Calculated properties

## Ti4Mn3Fe (P4/mmm, #123)
mBEEF results
computed band gap: 0.00 eV

## Mg2TiGeO6 (C2/m)
DFT-r2SCAN results
volume per atom: 9.4 Å³/atom

## Sc4PTeSeS (P2/m, #10)
DFT-r2SCAN results
DOS near EF (about ±0.2 eV): 0.454 states/eV per atom

## BiSbTe (Pnma, #62)
DFT-r2SCAN results
volume per atom: 34.7 Å³/atom

## MgV2S4 (Pnnm, #58)
SOGGA results
ΔHf: -1.18 eV atom⁻¹

## La2Cu3Al4Ge (P-4m2, #115)
DFT-HSE06 results
DOS near EF (about ±0.2 eV): 0.316 states/eV per atom

## Pt2TaTe6 (C2/m)
r2SCAN+rVV10 results
ΔHf: -0.31 eV atom⁻¹

## L12 VCo3
DFT-r2SCAN results
volume per atom: 10.5 Å³/atom
lab value: VCo3 (P6/mmm): volume = 11.21 Å³/atom (diffraction)

## MnCoFe2 (P4/mmm), +1.5% uniaxial strain along [001], other dimensions held
PBEsol+DMFT results
maximum PM-phase persistent d-shell moment: 1.803 μ_B
instantaneous d-shell moment (maximum over sites): 2.600 μ_B

## HgZn4S3Se2 (Imm2), -1.2% biaxial strain in the (100) plane
PET-OMat-S (machine-learned potential) results
strain energy: 2.315 meV/atom
direction-averaged in-plane stress σip (positive for tension): -1.370 GPa

## CdZn3S3Se (Cm), on the lattice of MgZn3S3Se
evGW0@r2SCAN results
computed band gap: 3.08 eV

## Ti6Fe2Co3Ir (I4mm, #107), -1.5% biaxial strain in the (110) plane
DFT-PBEsol results
volume per atom: 12.8 Å³/atom